Simulation summary

Pa$_{2}$VO$_{6}$ (space group C2/c) by r²SCAN -> ρ 9.05 g/cc, energy relative to competing phases -30 meV/atom, cohesive energy 7.37 eV atom⁻¹
BeB$_{2}$O$_{4}$ (space group I$\bar{4}$2d) by GGA-PBE -> formation energy per atom -2.36 eV atom⁻¹
Ta$_{9}$C$_{8}$S$_{2}$ (space group R$\bar{3}$m) by r²SCAN+rVV10 -> ρ 12.73 g/cc, D(E$_{F}$) 0.295 per eV per atom
FeB-type thorium monosilicide by r²SCAN -> shear modulus G 37 GPa, tensile modulus 98 GPa
Co$_{3}$Fe$_{2}$TiO$_{8}$ (space group R$\bar{3}$m) by r²SCAN+U -> formation energy per atom -1.87 eV atom⁻¹
Co$_{2}$TaGa (space group Fm$\bar{3}$m) by r²SCAN -> ρ 11.85 g/cc, cohesive energy 5.43 eV atom⁻¹, D(E$_{F}$) 0.18 per eV per atom
Na$_{6}$MgSe$_{3}$S (space group P6$_{3}$mc) by r²SCAN+rVV10 -> formation energy per atom -1.31 eV atom⁻¹
YAlO$_{3}$ (yttrium orthoaluminate) (space group Pnma) by HSE -> net magnetization 0.00 μB/atom
ZnNiCo$_{3}$O$_{8}$ (space group R3m) by r²SCAN+U -> ρ 5.56 g/cc, energy relative to competing phases 87 meV/atom
PNH$_{3}$F (space group P2$_{1}$/c) by r²SCAN+D4 -> calculated E$_{gap}$ 4.19 eV
Mg$_{2}$ZrBr$_{6}$ (space group P2$_{1}$/m) by r²SCAN+rVV10 -> calculated E$_{gap}$ 0.40 eV
K$_{2}$FeIO$_{6}$ (space group R$\bar{3}$m) by r²SCAN+U -> max. atomic moment 4.03 μB, spontaneous magnetization 0.00 T, energy by which FM order is favored over the best competing order -50 meV per magnetic atom
Li$_{2}$HgO$_{2}$ (space group Fddd) by r²SCAN -> formation energy per atom -1.39 eV atom⁻¹
wurtzite InSb (space group P63mc) by r²SCAN+rVV10 -> formation energy per atom -0.19 eV atom⁻¹ [observed: InSb (F-43m): formation enthalpy -30.5 kJ/mol, or -0.158 eV/atom]
Ag$_{2}$In$_{2}$GeS$_{6}$ (space group Cc), gap: G0W0, wavelength: 589, thickness: 500 by r²SCAN+rVV10 with independent particles and G0W0's gap, at long wavelengths -> n(0) (IPA) 2.42, static birefringence Δn (IPA) 0.040
NiAs-type CuSn (space group P63/mmc) by r²SCAN -> formation energy per atom 0.01 eV atom⁻¹
Li$_{2}$CuO$_{3}$ (space group C2/m) by r²SCAN -> ρ 4.18 g/cc, energy relative to competing phases 70 meV/atom, cohesive energy 3.90 eV atom⁻¹, D(E$_{F}$) 0.21 per eV per atom
Cs$_{2}$NbVBr$_{6}$ (space group P$\bar{3}$m1) by the learned potential PET-OMATPES, at its own relaxed structure and not DFT's -> volume from machine-learning force field relaxation without DFT refinement 32.26 Å3/atom, ΔE$_{f}$ (MLIP-only relaxation) -1.465 eV atom⁻¹, ML-predicted energy above hull at the ML-relaxed geometry 83 meV/atom
GeSiO$_{4}$ (space group R3), compare: mixture by GGA-PBEsol -> PBEsol equilibrium volume 19.18 Å3/atom, formation energy calculated with the PBEsol functional -2.236 eV atom⁻¹
K$_{3}$FeF$_{5}$ (space group C2/c) by r²SCAN+U (remark: the magnetic order is undecided) -> max. atomic moment 3.43 μB, spontaneous magnetization 0.33 T, energy by which FM order is favored over the best competing order 0.0 meV per magnetic atom
Cd2GeSiAs4 (space group I-4) by HSE -> calculated E$_{g}$^dir 1.01 eV
NiBeAl (space group Pnma) by r²SCAN -> bulk modulus 155 GPa
Ba$_{2}$SrWO$_{6}$ (space group F$\bar{4}$3m) by r²SCAN -> net magnetization 0.00 μB/atom
Mn$_{2}$O(SO$_{4}$) (space group C2/m) by r²SCAN+U -> net magnetization 0.00 μB/atom